Calculated properties

1. MgZnSe2, (11-20) film, about 8 Å thick, with O for the outermost Se: HSE06@PBE ionization potential 6.37 eV
2. ZrSiO4 (space group F-43m): HSE06@PBE calculated band gap 6.46 eV [observed: ZrSiO4 (I41/amd): band gap = 7.1 eV (estimate from synchrotron-excited luminescence spectra)]
3. Mg6LuSc (space group P-6m2), neutral Mg vacancy (site 1 of 2), 24-atom cell: PBEsol mean outward shift of the defect site's first shell of neighbours -0.009 Å, largest shift of a host atom 0.112 Å
4. KNaPd4O6 (space group R3m): SCAN (remark: doubtful) hole mass (harmonic mean over directions) 1.132 m_e
5. Ge (space group P63/mmc), (0001) surface, 7.4 Å film: PBEsol (remark: doubtful) surface energy 0.51 J/m² [observed: Ge (Fd-3m): surface energy = 1.06 J/m² ({111} implied)]
6. cadmium zinc selenide Cd2ZnSe3 (space group I-4m2), (100) surface, 8.5 Å thin film: PBEsol (remark: doubtful: it includes the strain energy of another functional's geometry) surface energy 0.34 J/m²
7. ordered W0.5Mo0.5Se1.5Te0.5 (space group P3m1), neutral vacancy on the Se sublattice (site 2 of 6), 36 atoms per supercell, pure elements as reference: PBE+D3(BJ) formation energy 3.17 eV
8. MnFeNi2 (space group I-4m2): PBEsol (remark: not the ground state) lattice constant a 3.496 Å, lattice constant c 7.359 Å, density 8.425 g/cm³, mean distance to the nearest neighbour 2.472 Å, shortest distance between two atoms 2.472 Å
9. Al3AsSb2(010) surface (space group Imm2), 19.1 Å thin film: PBEsol ionization potential 4.92 eV
10. Hf3Zr2S10 (space group C2/m), sheet, 2 layers: rSCAN ionization potential 6.72 eV
11. rosiaite (PbSb2O6), neutral vacancy on the O sublattice, 27 atoms per supercell, pure elements as reference: PBE formation energy 3.24 eV
12. Rb4PCl (space group Pmn21): PBEsol lowest optical phonon at the zone centre (negative if imaginary) 29.14 cm⁻¹
13. Cd3Zn3Se3TeS2 (space group Cm): PBEsol mean distance from Te to its 4 nearest neighbours 2.680 Å, mean distance from S to its 4 nearest neighbours 2.423 Å
14. La4N2Se3(100) surface (space group Pnnm), 10.8 Å thin film: MACE-MPA-0 (machine-learned potential) surface energy 0.79 J/m²
15. iron chloride FeCl2 (space group R-3m), 2D sheet, 1-layer: rev-vdW-DF2 cleavage energy 0.24 J/m²
16. MoP (space group P-6m2), (11-20) surface, 9.6 Å film: PBEsol mean distance to the nearest neighbour 2.404 Å, distance between the film's outermost nuclei 8.278 Å, shortest distance between two atoms 2.357 Å
17. zirconium tantalum carbide Zr2Ta5C7 (space group C2/m), neutral vacancy on the C sublattice (site 2 of 4), 28 atoms per supercell, pure elements as reference: PBE (remark: doubtful: it includes the strain energy of another functional's geometry) formation energy 0.64 eV
18. HfSnSSe3 (space group P3m1), neutral Se vacancy (site 3 of 3), 24-atom cell, from the pure elements: MACE-MPA-0+D3(BJ) (machine-learned potential) formation energy 3.29 eV
19. TiMoCS (space group P-6m2): PET-OMat-S (machine-learned potential) shear modulus (Hill average) 103.1 GPa, Young's modulus (Hill average) 262.7 GPa, elastic constant C11 330.4 GPa, elastic constant C12 110.7 GPa, elastic constant C13 135.7 GPa, elastic constant C33 313.0 GPa
20. ordered In0.5Al0.5Te (space group R-3m), neutral native In interstitial, 28 atoms per supercell, pure elements as reference: PBE formation energy 1.10 eV
21. NbVN2 (space group P-6m2): LDA density of states within about 0.2 eV of the Fermi level 0.318 states/eV per atom, mean Fermi velocity 3.247 10⁵ m/s
22. Si2CGe (space group Pmm2), substitutional In on the Si site (next to 2 C), 1/16 substitution: r2SCAN density of states within about 0.4 eV of the Fermi level 0.136 states/eV per atom
23. TiSnGe4Si2O16 (space group Pmm2): PBEsol volume 9.5 Å³ per atom
24. ordered ZnSe0.5Te0.5(11-20) surface (space group P3m1), 4.2 Å thin film: PBE surface energy 0.16 J/m²